Simulation summary

Formula; Space group; Theory; Mean atomic volume [A^3/atom]; expt.
Mg14FeGa; Amm2; r2SCAN; 21.1; -
I4K12O3S; Im-3m; r2SCAN+rVV10; 31.8; -
Na3Mg2P5O16; P2/c; r2SCAN; 12.7; volume 12.68 Å³/atom (diffraction)
Cl9Cu3Mo; Cc; r2SCAN+rVV10; 24.9; -
Be4CrIr; F-43m; r2SCAN; 9.5; -
InBS2; R-3m; r2SCAN; 20.9; -
Li4MnVW2O12; P1; r2SCAN+U; 10.0; -
FO3V2; Amm2; r2SCAN+U; 10.5; -
CLa2SnY; P4/mmm; r2SCAN; 26.9; -
Al2Cu6Zn; C2/c; r2SCAN; 12.3; -
C11H11ClN2Sn; P-1; r2SCAN+rVV10; 10.7; -
Ir3La2Ni; R-3m; r2SCAN; 18.3; -